| Crystal | Symmetry | System | lab value | Theory | Computed band gap [eV] |
|---|---|---|---|---|---|
| monoclinic CdO₆V₂ | C2/m | - | - | DD-RSH-CAM | 5.61 |
| tetragonal GaHfNi | I4mm | - | - | r²SCAN+rVV10 | 0.00 |
| tetragonal O₈SbVY₂ | I-4m2 | - | - | HSE06 | 5.01 |
| Al5Bi2AsSe3 | Pmm2 | - | - | LDA | 0.48 |
| InAl4PAs4 | R3m | -0.75% uniaxial strain along [0001] | - | PBEsol+D3(BJ) | 0.86 |
| tetragonal Al₃Ta | P4/mmm | - | Al3Ta (I4/mmm): band gap = 0 eV (metallic, no gap) | HSE06 | 0.00 |
| HfPtCu4 | F-43m | - | - | LDA | 0.00 |
| monoclinic S₂Sc | C2/m | - | - | PBEsol | 1.25 |
| Ti4BN3 | Pm-3m | on the lattice of Hf4BN3 | - | PBEsol+DMFT | 0.00 |
| Sr2In2Al2Te5Se3 | P1 | - | - | DD-r²SCANH | 2.11 |
| RuNi2Cu | P-6m2 | +1% biaxial strain in the (11-20) plane | - | HSE03 | 0.00 |
| orthorhombic AlCo₂La₂ | Immm | - | - | HSE06 | 0.00 |
| SrNi2As2 | P-3m1 | - | SrNi2As2 (I4/mmm): band gap = 0 eV (a metal, no gap) | HSE06 | 0.00 |
| tetragonal Ag₂Al₂Cu₂IrNi | P-4m2 | - | - | HSE06 | 0.00 |
| monoclinic SSeTeZn₃ | Cc | - | - | evGW0@r²SCAN | 2.73 |
| Zr2V3Mn | R-3m | - | - | HISS | 0.00 |